Experimentally, LaOF (R-3m) has a formation enthalpy of -1211 kJ/mol (powder, 298 K, oxide melt drop solution calorimetry). tetragonal LaOF was studied in PBE+D3, where its formation enthalpy equals -3.87 eV/atom. Within PBE, VTiC₂ [R3̄m] is found to have an average DOS within approximately ±0.2 eV of the Fermi level of 0.407 states/eV per atom and a Fermi velocity averaged over the Fermi surface of 4.178 10⁵ m/s. In the lab, NiSi (Pnma) shows a formation enthalpy of -20.6 kcal/mol, or -0.447 eV/atom (298 K). Within RPBE, NiSi [Pmmn] (remark: doubtful: it includes the strain energy of another functional's geometry) is found to have a formation enthalpy of -0.39 eV/atom. Within PBE, Ta3S4 [C2/m] is found to have a formation enthalpy of -0.94 eV/atom. TaSiC₂ [P6₃mc] (+3.6% biaxial strain in the (0001) plane) was studied in WC, where its average DOS within approximately ±0.2 eV of the Fermi level equals 0.336 states/eV per atom. Within PBEsol, AlGaInP₃ [P3m1] is found to have a stiffness matrix element C13 of 41.87 GPa, a stiffness matrix element C33 of 154.0 GPa and a stiffness matrix element C44 of 36.15 GPa. NbCsO₃ [Pm3̄m] was studied in PBEsol, where its formation enthalpy equals -2.37 eV/atom. Within PBE, Nb₂HfCN₂ [P3m1] (+2.25% shear strain between [1-100] and [0001]) is found to have an average DOS within approximately ±0.2 eV of the Fermi level of 0.408 states/eV per atom. Within vdW-DF-C09, TiMgK₂O₄ [Pmm2] (remark: doubtful: it includes the strain energy of another functional's geometry) is found to have a formation enthalpy of -2.59 eV/atom. Within PBEsol, ordered Ga₀.₅Al₀.₅As [Pmn2₁] is found to have a compression modulus of 71 GPa. SnTaSr₂O₆ [P4/mmm] was studied in MACE-MPA-0 (machine-learned potential) (remark: without LO-TO splitting), where its highest optical phonon frequency at Γ equals 562 cm-1. SnWSe4 [P2/m] was studied in rev-vdW-DF2, where its cell volume per atom equals 24.0 Å³ per atom. TiGe₂ [P6/mmm] was studied in PBEsol (remark: doubtful), where its electronic density of states at the Fermi level N(E_F) equals 0.565 states/eV per atom. hexagonal NiTe (-1% biaxial strain in the (0001) plane) was studied in SevenNet-l3i5 (machine-learned potential), where its energy relative to the unstrained structure equals 1.840 meV per atom and its mean in-plane stress (negative in compression) equals -1.607 GPa. ordered W₀.₇₅Mo₀.₂₅Se₂ [Pmm2] (+1.5% biaxial strain in the (010) plane) was studied in PET-OMAD-S+D3(BJ) (machine-learned potential), where its energy relative to the unstrained structure equals 6.490 meV per atom and its mean in-plane stress (negative in compression) equals 3.601 GPa. Within PBE+D3(BJ), ordered In₀.₅Ga₀.₅S₀.₁₂₅Se₀.₈₇₅ [Pm] is found to have an electron effective mass of 0.09 m_0. InFeO₃ [R32] was studied in r2SCAN, where its net spin moment equals 0.00 μB/atom. NiPtTe₂ [R3m] was studied in PBE, where its average DOS within approximately ±0.2 eV of the Fermi level equals 0.522 states/eV per atom and its Fermi velocity averaged over the Fermi surface equals 6.936 10⁵ m/s. ordered SrZr₀.₅Ti₀.₅O₃ [P4/mmm] was studied in r2SCAN (remark: doubtful), where its m_h* (harmonic average over directions) equals 1.317 m_0. Al₆P₅As [P3m1] was studied in LDA, where its m_h* (harmonic average over directions) equals 0.375 m_0. Measurements on unstrained SnO2 (P42/mnm) find a band gap of 3.5 eV (approximate). SnO2 [P42/nmc] (on the lattice of ZrO2) was studied in GW (G0W0@LDA), where its calculated smallest valence-to-conduction band gap at the same k-point equals 1.757 eV. Within PBEsol, In2BAs3 [P3m1] (+1% uniaxial strain along [0001], other dimensions held) is found to have an average DOS within approximately ±0.2 eV of the Fermi level of 0.069 states/eV per atom, an energy relative to the unstrained structure of 0.945 meV per atom and a uniaxial tensile stress (negative in compression) of 1.549 GPa. Within PBE, TaC [P6₃/mmc] (on the lattice of TaN) is found to have a calculated band gap of 0.00 eV. ZrCs₂BrI₅ [I4mm] was studied in LDA, where its m_h* (harmonic average over directions) equals 0.588 m_0. Within r2SCAN, Ta₂Mg₄S₉ [P3̄c1] (remark: doubtful: it includes the strain energy of another functional's geometry) is found to have a formation enthalpy of -1.33 eV/atom. Within HSE06+D3(BJ), HgSiNP [P3m1] is found to have a calculated band gap of 0.89 eV. Within rev-vdW-DF2, SnZrSe₄ [Cmmm] is found to have a cell volume per atom of 27.9 Å³ per atom. Ti₂ZrPb₃O₉ [Pm] (-1% uniaxial strain along [010]) was studied in MACE-MPA-0+D3(BJ) (machine-learned potential), where its energy relative to the unstrained structure equals 0.542 meV per atom and its uniaxial tensile stress (negative in compression) equals -1.241 GPa. Rh₃La₄ [I4̄3d] (+1.5% biaxial strain in the (110) plane) was studied in LAK, where its average DOS within approximately ±0.4 eV of the Fermi level equals 0.545 states/eV per atom. Within PBEsol, a 2D form of GaTe is found to have a lowest Γ-point phonon frequency excluding acoustic modes (imaginary reported as negative) of 43.07 cm-1. Ba2SnTiO6 [Amm2] (+1.5% uniaxial strain along [001], other dimensions held) was studied in rigid-ion Morse (force field) (remark: doubtful), where its energy relative to the unstrained structure equals 2.638 meV per atom and its uniaxial tensile stress (negative in compression) equals 4.118 GPa. Ag3Cu2NiAl2 [Amm2] was studied in PBE, where its average DOS within approximately ±0.2 eV of the Fermi level equals 0.347 states/eV per atom.